SCAN run on LaIrIn2 (Cmcm) (remark: doubtful: it includes the strain energy of another functional's geometry) finished: enthalpy of formation = -0.73 eV per atom
DFT-PBEsol run on Zn2HgSe2Te (Cm) (remark: doubtful: it relaxed to a cell whose proportions differ from the given one's by over 8%) finished: bulk modulus = 53 GPa
DFT-PBEsol run on Mg4Sn3GeN8 (P1) finished: direction-averaged hole mass m_h (harmonic mean) = 0.458 m_0, Hill shear modulus = 65.47 GPa, isotropic Young's modulus in the Voigt–Reuss–Hill (VRH) scheme = 168.7 GPa, maximum zone-centre phonon frequency ω_max of the modelled cell = 692.9 cm^-1, ΔE_mix vs. Pna21 MgGeN2 and Pna21 MgSnN2 = 8.551 meV per atom, polycrystalline Poisson's ratio ν (Hill average) = 0.288
HISS run on HfVSi2O7 (C2), at 1.5 GPa finished: cell volume per atom = 11.5 A^3/atom
MACE-MPA-0 (machine-learned potential) run on Ba2AlBiO6 (Fm-3m) finished: enthalpy of formation = -2.33 eV per atom
hybrid DFT (HSE06) run on GaAl2P2As (P3m1), at 2 GPa finished: calculated electronic band gap = 2.06 eV
HISS+SOC run on Cd3Ga2 (P-3m1) finished: cell volume per atom = 22.6 A^3/atom
r2SCAN+rVV10 run on FeGa3 (iron trigallide) (P42/mnm) finished: cell volume per atom = 15.4 A^3/atom [experiment: volume = 16.12 Å³/atom (diffraction)]